Simulation summary

[optB88-vdW] Ir2Ni5Ga (Fmmm): density of states within about 0.4 eV of the Fermi level = 1.326 states/eV per atom
[PBEsol] rhombohedral Pb₂HfZrO₆ (R3̄): median energy of the optical transitions = 5.980 eV
[LDA] Ba4Cu3Zn (Pmm2): density of states within about 0.4 eV of the Fermi level = 0.770 states/eV per atom
[PBEsol] cubic Ca₂PdO₄ (Fd3̄m): computed band gap = 0.00 eV
[AM05] rhombohedral CuNi₂GeO₆ (R3): density of states within about 0.4 eV of the Fermi level = 0.545 states/eV per atom, spin polarisation near the Fermi level = -25.34 %, largest spin moment on one atom = 1.212 μB
[TASK] RhPtNi2 (I-4m2): density of states within about 0.2 eV of the Fermi level = 0.953 states/eV per atom, mean Fermi velocity = 3.251 10⁵ m/s, spin polarisation near the Fermi level = -69.63 %, largest spin moment on one atom = 0.970 μB
[r2SCAN] monoclinic CaV₂O₆ (C2/m), substitutional gallium impurity at the vanadium site (Ga(V)), 1 in 6: net spin moment of the cell = 2 μB, largest spin moment on one atom = 0.962 μB
[SevenNet-l3i5 (machine-learned potential)] tetragonal CsNaHgTe₂ (I4̄m2): elastic constant C44 = 4.15 GPa, Poisson's ratio (Hill average) = 0.331, longitudinal speed of sound in a polycrystal = 2.098 km/s, transverse speed of sound in a polycrystal = 1.054 km/s, elastic Debye temperature = 104.9 K
[r2SCAN] Ti4ZnAl11 (P4mm), Cd substituting for Al (site 4 of 7), 9.09% Cd: density of states within about 0.4 eV of the Fermi level = 0.384 states/eV per atom
[PBEsol] BaMgAsF (P4/nmm): formation energy = -2.09 eV/atom
[r2SCAN+D3(BJ)] orthorhombic AgC₄N₃ (Ima2), substitutional arsenic impurity at the carbon site (AsC) (site 3 of 3), 1 in 32: net spin moment of the cell = 1 μB, largest spin moment on one atom = 0.369 μB
[r2SCAN] tetragonal MoPd₈ (I4/mmm): volume = 14.9 Å³/atom
[HISS] FeSi-type RuSi (P213): computed widest gap near the Fermi level = 0.997 eV, computed gap between filled and empty levels = 0.997 eV [experiment: band gap 0.31 eV (activated resistivity)]
[TASK] cotunnite HfO₂ (Pnma), substitutional silver impurity at the hafnium site (AgHf), 12.5% Ag: net spin moment of the cell = 0.992 μB, largest spin moment on one atom = 0.249 μB
[LDA] ScIn₄N₅, thin (100)-oriented layer, about 7 Å thick ({310} on the underlying cubic axes): work function = 4.58 eV
[r2SCAN] monoclinic H₂FePO₅ (C2/c), substitutional nitrogen impurity at the oxygen site (NO) (next to 2 H), 5% N (remark: not the ground state; doubtful: the cell isn't fully relaxed): net spin moment of the cell = 19 μB, largest spin moment on one atom = 4.071 μB